Calculated properties

We ran r2SCAN+D4 on vanadyl phosphate [P4/n, tetragonal] and found that its volume is 11.1 Å³ per atom. In experiments on VO(PO4) (Pnma), the volume is 11.87 Å³/atom (diffraction).